crystal	space group	functional	V/N [Å^3/atom]	measured
hexagonal LaY2Al6	No. 191	r2SCAN	22	-
tetragonal Co8Cu	No. 139	r2SCAN	11	-
monoclinic Cs6H3IBr2	No. 12	r²SCAN+rVV10	40	-
rhombohedral LaAg4ZnAl2	No. 166	r2SCAN	20	-
monoclinic Sn2VF8	No. 12	r²SCAN+U+rVV10	15	-
Sr2InAs2	Cmc21	r²SCAN+rVV10	30	-
orthorhombic Ca6CuAg5	No. 65	r2SCAN	25	-
Sr3Ga2S6	C2/c	r2SCAN	25	-
MgPd5Ga	P4/mmm	r2SCAN	16	-
orthorhombic Ca2Ir2Al	No. 71	r2SCAN	20	-
monoclinic LaRuSn2	No. 11	r2SCAN	25	-
Co2O3	Pbca	r²SCAN+U	8	-
LaFe2GeC	Cmcm	r2SCAN	16	-
tetragonal Sr2Au3Ga4Si	No. 115	r2SCAN	21	-
cubic RuGe	No. 221	r2SCAN	14	-
Cs2PuCl6	Fm-3m	r²SCAN+rVV10	32	Cs2PuCl6 (P-3m1): volume 32.26 Å³/atom (diffraction)
triclinic AuPuF6	No. 2	r2SCAN	13	-
Sr2PdZn3Ga4	P-4m2	r2SCAN	20	-
monoclinic Rb2LiBO3	No. 5	r2SCAN	15	-
trigonal LiYZnP2	No. 156	r2SCAN	18	-
tetragonal WNiRh2	No. 139	r2SCAN	13	-
cubic Ca6Pb2NCl	No. 225	r²SCAN+rVV10	26	-
orthorhombic Ag3GaAl	No. 63	r2SCAN	17	-
monoclinic Li2SrNpF8	No. 5	r2SCAN	13	-